{"formula": "Cu2CrS4", "sg": "P-42m", "case": "two-dimensional crystal, 3-layer", "xc": "HSE", "VBM depth below vacuum [eV]": 6.0}
{"formula": "In4P2AsSb", "sg": "P3m1", "case": "(11-20) slab, slab thickness = 8.6 Å", "xc": "GGA-PBEsol", "VBM depth below vacuum [eV]": 5.0}
{"formula": "ScSeCl", "sg": "Pmmn", "case": "two-dimensional crystal, 3-layer", "xc": "rVV10", "VBM depth below vacuum [eV]": 6.2}
{"formula": "Hf2TiS5Se", "sg": "Cm", "case": "sheet, 3 layers", "xc": "LDA", "VBM depth below vacuum [eV]": 6.1}
{"formula": "BeGeN2", "sg": "I-42d", "case": "(110) surface, 8.9 Å film", "xc": "LDA", "VBM depth below vacuum [eV]": 6.2}
{"formula": "In2GaP2As", "sg": "Cm", "case": "(010) slab, slab thickness = 6.1 Å", "xc": "r²SCAN", "VBM depth below vacuum [eV]": 5.3}
{"formula": "SiBiTe3", "sg": "R-3", "case": "two-dimensional crystal, number of layers: 1", "xc": "LDA", "VBM depth below vacuum [eV]": 5.3}
{"formula": "Cd3HgS2Se2", "sg": "R3m", "case": "(11-20) slab, slab thickness = 8.4 Å", "xc": "r²SCAN", "VBM depth below vacuum [eV]": 6.0}
{"formula": "GeTe", "sg": "R-3m", "case": "sheet, 2 layers", "xc": "HSE", "VBM depth below vacuum [eV]": 4.3}
{"formula": "ceria (CeO2)", "sg": "Fm-3m", "case": "(111) surface, 9.3 Å film", "xc": "HSEsol", "VBM depth below vacuum [eV]": 7.3, "expt.": "CeO2 (Fm-3m): ionisation energy 7.7 eV (film, (111) face, photoelectron spectroscopy)"}
{"formula": "BiInS3", "sg": "Pnma", "case": "(001) surface, 19.5 Å film", "xc": "HISS", "VBM depth below vacuum [eV]": 6.8}
{"formula": "AgCdInS3", "sg": "Cm", "case": "(010) slab, slab thickness = 4.1 Å", "xc": "HSE", "VBM depth below vacuum [eV]": 6.3}
{"formula": "CdHgTe2", "sg": "P3m1", "case": "(11-20) slab, slab thickness = 11.5 Å", "xc": "GGA-PBEsol", "VBM depth below vacuum [eV]": 5.1}
{"formula": "Sr2RuH6", "sg": "Fm-3m", "case": "(111) slab, slab thickness = 13.0 Å", "xc": "r²SCAN", "VBM depth below vacuum [eV]": 3.4}
{"formula": "CdI2-type CaI2", "case": "two-dimensional crystal, number of layers: 1", "xc": "MGGAC", "VBM depth below vacuum [eV]": 7.5}
{"formula": "BeTlCl3", "sg": "C2/m", "case": "(110) slab, slab thickness = 20.4 Å", "xc": "r²SCAN+rVV10", "VBM depth below vacuum [eV]": 7.1}
{"formula": "TiSn4S5Se5", "sg": "Cm", "case": "two-dimensional crystal, 2-layer", "xc": "LDA", "remark": "doubtful", "VBM depth below vacuum [eV]": 5.9}
{"formula": "Li2Ba2ZrS5", "sg": "C2/m", "case": "(010) slab, slab thickness = 6.0 Å", "xc": "optB88-vdW", "VBM depth below vacuum [eV]": 4.7}
{"formula": "brookite (TiO2)", "case": "(010) slab, slab thickness = 4.6 Å", "xc": "r²SCAN", "VBM depth below vacuum [eV]": 8.4, "expt.": "TiO2 (anatase, I41/amd): ionisation energy 7.3 eV (valence band maximum relative to vacuum)"}
{"formula": "Ba2MgAsSb", "case": "(100)-oriented film, approximately 10 Å thick, indexed in the ordered unit cell, with Ca on the outermost Ba sites", "xc": "GGA-PBEsol", "VBM depth below vacuum [eV]": 3.8}
{"formula": "CsK2Cl3", "sg": "Immm", "case": "(010) slab, slab thickness = 9.8 Å", "xc": "HSE", "VBM depth below vacuum [eV]": 6.8}
{"formula": "Rb2SnZn2Te4", "sg": "C2/m", "case": "(010) slab, slab thickness = 6.7 Å", "xc": "HISS+SOC", "VBM depth below vacuum [eV]": 3.5}
{"formula": "ScInSe2", "sg": "R3m", "case": "(11-20) slab, slab thickness = 3.8 Å", "xc": "r²SCAN", "VBM depth below vacuum [eV]": 5.7}
{"formula": "BeCdHgTe3", "sg": "Cm", "case": "(010) surface, 10.9 Å film", "xc": "r²SCAN-L", "VBM depth below vacuum [eV]": 5.2}